Calculations on Mn₂RuGa (P4/mmm, #123) (under an applied pressure of 4 GPa) with r²SCAN yield a unit-cell edge length a of 3.663 Å, a cell length c of 3.997 Å, a density ρ of 8.690 g/cm3, a mean nearest-neighbour (NN) spacing of 2.590 Å, a minimum distance from Ga to its nearest neighbors of 2.590 Å and a longest Ga–neighbour distance in the first coordination sphere of 2.711 Å.
Calculations on Hf₄RhCu (Cmmm, #65) with r²SCAN yield a unit-cell edge length a of 4.549 Å, a unit cell dimension b of 10.70 Å, a cell length c of 4.552 Å, a density ρ of 13.20 g/cm3 and a mean nearest-neighbour (NN) spacing of 2.815 Å.
Calculations on ZnGa3 (P4/mmm) with r²SCAN yield a unit-cell edge length a of 2.751 Å, a cell length c of 8.940 Å, a density ρ of 6.737 g/cm3, a mean nearest-neighbour (NN) spacing of 2.751 Å, a minimum distance from Zn to its nearest neighbors of 2.751 Å and a longest Zn–neighbour distance in the first coordination sphere of 2.850 Å.
Calculations on Ir₇Ni (Fm3̄m, #225) with GGA-PBEsol yield a unit-cell edge length a of 7.607 Å, a density ρ of 21.19 g/cm3, a mean nearest-neighbour (NN) spacing of 2.690 Å, a minimum distance from Ni to its nearest neighbors of 2.690 Å and a longest Ni–neighbour distance in the first coordination sphere of 2.690 Å.
Calculations on C8O4Se2 (Pnnm) (at 1 GPa) with r²SCAN+D3(BJ) yield a unit-cell edge length a of 3.881 Å, a unit cell dimension b of 8.782 Å, a cell length c of 11.45 Å, a density ρ of 2.706 g/cm3, a mean nearest-neighbour (NN) spacing of 1.347 Å and a minimum distance from C to its nearest neighbors of 1.201 Å. In the lab, C8O4Se2 (Pnnm) shows a = 4.155, b = 8.943, c = 11.601 Å (crystal structure determination, on the paper's own axes).
Calculations on UBiTe (P4/nmm) (+2% biaxial strain in the (001) plane) with GGA-PBEsol yield a unit-cell edge length a of 4.430 Å, a cell length c of 8.840 Å, a density ρ of 11.00 g/cm3, a mean nearest-neighbour (NN) spacing of 3.121 Å, a minimum distance from Te to its nearest neighbors of 3.116 Å and a longest Te–neighbour distance in the first coordination sphere of 3.201 Å. As measured, unstrained UBiTe (ZrSiS type, P4/nmm) has a = 4.434, c = 9.157 Å.
Calculations on LaAu₂CdGa₂ (P3̄m1, #164) with r²SCAN yield a unit-cell edge length a of 4.472 Å, a cell length c of 7.317 Å, a density ρ of 10.28 g/cm3, a mean nearest-neighbour (NN) spacing of 2.766 Å, a minimum distance from La to its nearest neighbors of 3.274 Å and a longest La–neighbour distance in the first coordination sphere of 3.659 Å.
With r²SCAN, we obtain for C₃Si₇ (Cm, #8) (+2.4% equibiaxial strain in (001)) a unit-cell edge length a of 11.70 Å, a unit cell dimension b of 3.379 Å, a cell length c of 8.330 Å, a density ρ of 2.745 g/cm3, a mean nearest-neighbour (NN) spacing of 2.009 Å and a minimum distance from C to its nearest neighbors of 1.897 Å.
Calculations on La₂PbTiO₆ (R3, #146) with HSE yield a unit-cell edge length a of 5.879 Å, a cell length c of 15.61 Å, a density ρ of 6.703 g/cm3 and a mean nearest-neighbour (NN) spacing of 2.102 Å.
Calculations on Mn₂TiS₄ (Cm, #8) (-0.8% equibiaxial strain in (001)) with r²SCAN yield a unit-cell edge length a of 13.07 Å, a unit cell dimension b of 3.510 Å, a cell length c of 6.283 Å, a density ρ of 3.684 g/cm3, a mean nearest-neighbour (NN) spacing of 2.452 Å and a minimum distance from S to its nearest neighbors of 2.393 Å.
Calculations on sulphur (S) (P2₁/c, #14) (-1.2% equibiaxial strain in (100)) with r²SCAN+D3(BJ) yield a unit-cell edge length a of 9.818 Å, a unit cell dimension b of 7.605 Å, a cell length c of 9.213 Å, a density ρ of 2.215 g/cm3, a mean nearest-neighbour (NN) spacing of 2.002 Å and a minimum distance from S to its nearest neighbors of 1.974 Å. When S (P21/c) is measured, a = 9.68, b = 7.641, c = 9.409 Å (163 K, X-ray structure analysis, on the paper's own axes). When unstrained S (monoclinic, P21/c) is measured, the density is 2 g/cm³ (298 K).
Calculations on Rb₂AgTlF₆ (C2/m, #12) (-2% uniaxial deformation along [100]) with HSE yield a unit-cell edge length a of 10.88 Å, a unit cell dimension b of 6.396 Å, a cell length c of 6.497 Å, a density ρ of 5.315 g/cm3, a mean nearest-neighbour (NN) spacing of 2.325 Å and a minimum distance from F to its nearest neighbors of 2.169 Å.
Calculations on arsenic(V) chloride (AsCl₅) (C2/m, #12) (under an applied pressure of 2 GPa) with HSE06+D3 yield a unit-cell edge length a of 15.27 Å, a unit cell dimension b of 7.862 Å, a cell length c of 8.683 Å, a density ρ of 2.841 g/cm3, a mean nearest-neighbour (NN) spacing of 2.183 Å and a minimum distance from As to its nearest neighbors of 2.077 Å.
With HSE06+D3, we obtain for CdBi₂S₄ (R3̄m, #166) (+1.5% uniaxial deformation along [11̄00]) a unit-cell edge length a of 4.017 Å, a cell length c of 37.37 Å, a density ρ of 6.346 g/cm3, a mean nearest-neighbour (NN) spacing of 2.704 Å, a minimum distance from S to its nearest neighbors of 2.692 Å and a longest S–neighbour distance in the first coordination sphere of 2.978 Å.
Calculations on C2N2S2Se (Pnma) (+1.2% biaxial strain in the (001) plane) with r²SCAN+D3(BJ) yield a unit-cell edge length a of 9.763 Å, a unit cell dimension b of 13.06 Å, a cell length c of 4.261 Å, a density ρ of 2.385 g/cm3, a mean nearest-neighbour (NN) spacing of 1.462 Å and a minimum distance from C to its nearest neighbors of 1.163 Å. In the lab, C2N2S2Se (Pnma) shows a = 9.89, b = 13.036, c = 4.423 Å (diffraction, on the paper's own axes).
Calculations on AuAgS₄ (P2/c, #13) (+1% equibiaxial strain in (001)) with HSE yield a unit-cell edge length a of 8.123 Å, a unit cell dimension b of 4.431 Å, a cell length c of 8.539 Å, a density ρ of 5.534 g/cm3, a mean nearest-neighbour (NN) spacing of 2.183 Å and a minimum distance from S to its nearest neighbors of 2.038 Å.
Calculations on Hf8Ru3Pd (P4/mmm) with r²SCAN yield a unit-cell edge length a of 3.251 Å, a cell length c of 21.18 Å, a density ρ of 13.63 g/cm3 and a mean nearest-neighbour (NN) spacing of 2.816 Å.
With r²SCAN, we obtain for MgAl₂Se₂S₂ (C2, #5) a unit-cell edge length a of 12.73 Å, a unit cell dimension b of 5.283 Å, a cell length c of 5.338 Å, a density ρ of 3.035 g/cm3, a mean nearest-neighbour (NN) spacing of 2.333 Å and a conventional unit cell angle β of 113.8 deg.
With GGA-PBEsol, we obtain for Cd₆Rh₂Pt (P3̄m1, #164) a unit-cell edge length a of 4.590 Å, a cell length c of 8.590 Å, a density ρ of 11.39 g/cm3 and a mean nearest-neighbour (NN) spacing of 2.763 Å.
Calculations on SrBi₄O₆Br₂ (I4/mmm, #139) with r²SCAN+D3(BJ) yield a unit-cell edge length a of 3.940 Å, a cell length c of 31.82 Å, a density ρ of 7.929 g/cm3 and a mean nearest-neighbour (NN) spacing of 2.409 Å.
Calculations on Pt6GaGe (I-42m) (-0.8% biaxial strain in the (001) plane) with r²SCAN yield a unit-cell edge length a of 5.471 Å, a cell length c of 8.036 Å, a density ρ of 18.13 g/cm3, a mean nearest-neighbour (NN) spacing of 2.560 Å, a minimum distance from Ge to its nearest neighbors of 2.492 Å and a longest Ge–neighbour distance in the first coordination sphere of 3.113 Å.
Calculations on La₄O₃ (I4/mmm, #139) (+0.5% equibiaxial strain in (001)) with r²SCAN yield a unit-cell edge length a of 5.154 Å, a cell length c of 10.50 Å, a density ρ of 7.186 g/cm3, a mean nearest-neighbour (NN) spacing of 2.562 Å, a minimum distance from La to its nearest neighbors of 2.540 Å and a longest La–neighbour distance in the first coordination sphere of 2.625 Å.
With r²SCAN+D3(BJ), we obtain for CS2 (Pbcn) (at 6 GPa) a unit-cell edge length a of 5.287 Å, a unit cell dimension b of 6.782 Å, a cell length c of 6.310 Å, a density ρ of 2.235 g/cm3 and a mean nearest-neighbour (NN) spacing of 1.545 Å. Experiment gives CS2 (Cmce) at ambient pressure a density of 1.554 g/cm³.
With r²SCAN+rVV10, we obtain for SnY₄S₇ (P3̄m1, #164) (under an applied pressure of 1.5 GPa) a unit-cell edge length a of 3.989 Å, a cell length c of 21.19 Å, a density ρ of 3.975 g/cm3, a mean nearest-neighbour (NN) spacing of 2.701 Å, a minimum distance from S to its nearest neighbors of 2.606 Å and a longest S–neighbour distance in the first coordination sphere of 2.904 Å.